Computed values

## GeMoNi (I4mm, no. 107)
MACE-MPA-0 (machine-learned potential) results
elastic constant C44: 45.66 GPa
polycrystalline Poisson's ratio ν (Hill average): 0.417
longitudinal wave velocity of the polycrystalline aggregate: 4.779 km/s
transverse acoustic velocity vT in polycrystalline form: 1.802 km/s
Debye temperature from elastic constants: 257.4 K

## Al3PAs2 (P3m1)
GFN1-xTB (tight binding) results
elastic constant C44: 26.49 GPa
polycrystalline Poisson's ratio ν (Hill average): 0.303
theoretical Vickers hardness (Hv, empirical model): 4.690 GPa
longitudinal wave velocity of the polycrystalline aggregate: 5.710 km/s
transverse acoustic velocity vT in polycrystalline form: 3.037 km/s
Debye temperature from elastic constants: 363.3 K

## palladium
PBEsol results
elastic constant C44: 77.24 GPa
transverse acoustic velocity vT in polycrystalline form: 2.087 km/s
Debye temperature from elastic constants: 287.2 K
experiment: C44 71.37 GPa (single crystal, 293 K, ultrasonic), transverse speed of sound 1932 m/s, or 1.932 km/s (polycrystal, 293 K), Debye temperature 273 K (bulk value, not surface)

## WP (P-6m2)
PET-OMAD-S (machine-learned potential) results
elastic constant C44: 188.9 GPa
polycrystalline Poisson's ratio ν (Hill average): 0.283
longitudinal wave velocity of the polycrystalline aggregate: 5.722 km/s
transverse acoustic velocity vT in polycrystalline form: 3.149 km/s
Debye temperature from elastic constants: 431.1 K
experiment: WP (Pnma): Debye temperature 472 K (single crystal, calorimetric, low-temperature specific heat)

## Mg2Pb2As3P (R3m)
PET-MAD-S 1.6 (machine-learned potential) results
elastic constant C44: 18.15 GPa

## titanium niobium oxide TiNbO4 (R-3m, no. 166)
MACE-MPA-0 (machine-learned potential) results
elastic constant C44: 138.0 GPa
polycrystalline Poisson's ratio ν (Hill average): 0.380
longitudinal wave velocity of the polycrystalline aggregate: 7.548 km/s
transverse acoustic velocity vT in polycrystalline form: 3.316 km/s
Debye temperature from elastic constants: 514.0 K

## LiY3Pd2Cd2 (R-3m)
PET-OMat-S (machine-learned potential) results
elastic constant C44: 19.58 GPa

## bismuth antimonide (R3m, no. 160)
PBEsol results
elastic constant C44: 24.79 GPa